Computed values

Crystal  Space group  System  Method  Remark  Result  experiment
SrPbSn2O6  Amm2  -  LAK  doubtful: it includes the strain energy of another functional's geometry  formation energy per atom -2.11 eV/atom  -
Ti$_{4}$IrCu$_{3}$  P4/mmm, tetragonal  -  DFT (PBEsol)  -  DOS within ~0.2 eV of E$_{F}$ 1.168 states/eV per atom  -
CuBiO$_{2}$  Immm, orthorhombic  ε$_{biax}$ = -2.25% in the (010) plane, all other strains zero  HSE06 hybrid DFT  -  theoretical minimum vertical band gap 1.663 eV  -
Mg$_{2}$ZnO$_{3}$  I4/mmm, tetragonal  (001) plane strained biaxially by +1.5%  DFT (PBEsol)  -  energy relative to the unstrained structure 3.566 meV/atom; mean in-plane stress (negative in compression) 4.117 GPa  -
GeZn$_{5}$O$_{6}$  P3m1, trigonal  -  HSE06@PBE  -  theoretical minimum vertical band gap 2.329 eV  -
LuGaSb  Imma  -  revPBE+D3(BJ)  -  theoretical E$_{gap}$ 0.00 eV  -
In$_{3}$GaN$_{4}$  Pm, monoclinic  -  DFT (PBEsol)  without LO-TO splitting  highest Γ-point phonon frequency 610 cm^-1  -
CsAuBr2Cl  No. 8  at 0.5 GPa  SevenNet-l3i5 (machine-learned potential)  doubtful  mean atomic volume 33.6 A^3/atom  -
KBiPb$_{2}$O$_{6}$  I$\bar{4}$2m, tetragonal  -  DFT (PBEsol)  doubtful  m$_{h}$* (harmonic average over directions) 2.363 m_0  -
WO3  Pm-3m  +2.4% biaxial strain in the (001) plane  r2SCAN meta-GGA  -  density 6.674 g/cm3; ⟨d$_{NN}$⟩ 1.923 Å; distance from tungsten to the closest atom in its first coordination shell 1.897 Å; maximum first-shell W–neighbour separation r$_{max}$ 1.950 Å; out-of-plane strain ε$_{⊥}$ for the (001) orientation -0.354 %  unstrained WO3 (P21/c): density = 7.16 g/cm³ (crystalline, approximate)
Zn$_{4}$HfSiO$_{8}$  I$\bar{4}$, tetragonal  -  LAK  doubtful: it includes the strain energy of another functional's geometry  formation energy per atom -2.43 eV/atom  -
PtNi$_{3}$Al$_{4}$  P4/mmm, tetragonal  (001) plane strained biaxially by +1.6%  r2SCAN meta-GGA  doubtful: it includes the strain energy of another functional's geometry  energy relative to the unstrained structure 4.100 meV/atom  -
Nb$_{3}$CN  R3m, rhombohedral  -  PET-OMAD-S (machine-learned potential)  -  C$_{44}$ 56.50 GPa; VRH Poisson's ratio 0.352; aggregate compressional wave velocity V$_{P}$ 6.389 km/s; isotropic aggregate V$_{S}$ 3.056 km/s; Debye temperature from elastic constants 441.3 K  -
ZrSi$_{3}$O$_{8}$  Cmmm, orthorhombic  -  DFT (PBE)  -  theoretical E$_{gap}$ 3.01 eV  -
ScCuOS  Pmm2, orthorhombic  -  MACE-MPA-0 (machine-learned potential)  -  formation energy per atom -1.73 eV/atom  -
YScGa6N8  C2/m  -  PET-OMat-S (machine-learned potential)  -  formation energy per atom -0.43 eV/atom  -
MgTi  R$\bar{3}$m, rhombohedral  cell parameters taken from MgHf  r2SCAN meta-GGA  -  minimum optical phonon frequency ω$_{min}$ at the Γ point (imaginary modes negative) 113.5 cm^-1  -
SrSnBr$_{4}$  P4/nmm, tetragonal  external pressure of 2 GPa  optB88-vdW  -  CBM effective mass 0.48 m_0  -
Cu$_{3}$Mn$_{3}$AsSb$_{2}$  P3m1, trigonal  -  DFT (PBEsol)  -  mean atomic volume 17.1 A^3/atom  -
AlBN$_{2}$  P$\bar{3}$m1, trigonal  external pressure of 6 GPa  r2SCAN+D3(BJ)  -  theoretical minimum vertical band gap 1.849 eV  -
IrCo$_{2}$  Immm, orthorhombic  (010) plane strained biaxially by +4.5%  revPBE  -  DOS within ~0.4 eV of E$_{F}$ 1.514 states/eV per atom; maximum local spin moment 1.536 Bohr magnetons  -
CdGa4As4S  R3m  -  PET-OMat-S (machine-learned potential)  -  mean atomic volume 24.3 A^3/atom  -
Al$_{3}$NSb$_{2}$  P3m1, trigonal  -  r2SCAN meta-GGA  -  mean atomic volume 22.7 A^3/atom  -
Ga2NP  P3m1  +2.4% uniaxial strain along [0001], other dimensions held  r2SCAN+SOC  -  theoretical E$_{gap}$ 0.00 eV  -
CdMnO$_{3}$  I4/mcm, tetragonal  -  DFT (PBE)  -  maximum local spin moment 2.534 Bohr magnetons; m$_{h}$* (harmonic average over directions) 2.319 m_0  -
2H-SiC  P6$_{3}$mc, hexagonal  initially wurtzite  DFT (PBE)  -  mean atomic volume 10.6 A^3/atom  volume = 10.34 Å³/atom (diffraction)
Ag2HfWO6  C2  -  PET-OMat-S (machine-learned potential)  -  bulk modulus B$_{0}$ 59 GPa  -
rock-salt InSb  Fm$\bar{3}$m, cubic  -  MACE-MPA-0 (machine-learned potential)  -  isotropic shear modulus μ (Hill approximation) 18.09 GPa; VRH-averaged elastic modulus E 47.98 GPa; C$_{11}$ 104.1 GPa; C$_{12}$ 16.93 GPa; C$_{44}$ 9.09 GPa; VRH Poisson's ratio 0.326  InSb (F-43m): shear modulus = 22.1 GPa (isotropic average of measured elastic constants), Poisson's ratio = 0.298 (isotropic average of measured elastic constants); InSb (zincblende, F-43m): Young's modulus = 61.9 GPa (isotropic polycrystal average)
MnP-type NiSi  Pnma, orthorhombic  +1% [010] uniaxial strain  LDA (VWN)  -  DOS within ~0.2 eV of E$_{F}$ 0.251 states/eV per atom  -
Sn2GeSe6  P-31m  at 3 GPa  PBE+D3(BJ)  -  lattice parameter a 6.468 Å; c-axis length 5.645 Å; density 6.365 g/cm3; ⟨d$_{NN}$⟩ 2.618 Å; distance from selenium to the closest atom in its first coordination shell 2.596 Å; maximum first-shell Se–neighbour separation r$_{max}$ 2.695 Å  -
ScGaO$_{3}$  P6$_{3}$/mmc, hexagonal  (0001) plane strained biaxially by +1%  DFT (PBEsol)  -  out-of-plane strain ε$_{⊥}$ for the (0001) orientation -1.035 %  -
SbBiN$_{2}$O  Cc, monoclinic  -  DFT (PBEsol)  -  mean atomic volume 15.9 A^3/atom  -